DFT results

SrPbTi2O6 [I4mm], with the lattice vectors of BaSrTi2O6; r²SCAN; average nearest-neighbor distance ⟨d_NN⟩ 2.051 Å; Pb-site bond length averaged over the 12 nearest neighbours 2.814 Å
LaNiO3 [Pm-3m]; LDA+U; calculated energy band gap 0.0 eV [experimental value: LaNiO3 (phase not stated): band gap = 0 eV (metallic, no gap)]
Sc2InAlN4 [P2/m], -0.5% biaxial strain in the (001) plane; DFT-LDA; V/N 11 Å³ per atom
alpha-MoB, +3% isotropic strain within the (100) plane; MS2; calculated energy band gap 0.0 eV [experimental value: unstrained MoB (α, I41/amd): band gap = 0 eV (metallic, no gap)]
RbLuAsI [R3m], at 4 GPa; HSE06@PBE; calculated energy band gap 2.4 eV
SbSe3 [P4/mmm]; r²SCAN (remark: doubtful); average electron speed at the Fermi level 10.76 10⁵ m/s
ZnSn2PbO4 [I4mm]; SevenNet-l3i5 (machine-learned potential); formation energy -1.2 eV per atom
B1 LiCl; revPBE; VRH Poisson's ratio 0.241; longitudinal sound velocity v_l (polycrystalline) 5.097 km/s; polycrystalline transverse sound velocity 2.976 km/s; elastic-constant Debye temperature T_D 375.2 K [experimental value: Poisson's ratio = 0.248 (rock salt, 295 K, Hill average of single-crystal constants, ultrasonic pulse), longitudinal speed of sound = 5.17 km/s (rock salt, 300 K, Hill average of single-crystal constants, ultrasonic pulse), transverse speed of sound = 3.06 km/s (at 298 K), Debye temperature = 422 K (calorimetric, low-temperature limit)]
SnSi6Ge7 [R3m], +2% strain along [0001], no Poisson relaxation; GFN1-xTB (tight binding); E(ε) − E(0) 3.874 meV per atom; σ_uniaxial (tensile > 0) 2.547 GPa
ordered Zr0.25Ti0.75Si2 [Cm]; SevenNet-l3i5 (machine-learned potential); V/N 15 Å³ per atom
NbSSe [P-3m1]; PBE+D3(BJ); near-Fermi-level density of states (DOS, window half-width ≈ 0.2 eV) 0.889 states/eV per atom; shear modulus (VRH average) 36.34 GPa; Young's modulus E in the Hill approximation 89.02 GPa; elastic stiffness constant C11 171.1 GPa; elastic stiffness constant C12 53.29 GPa; elastic stiffness constant C13 12.62 GPa
NbWTe4 [P-6m2]; vdW-DF; formation energy -0.2 eV per atom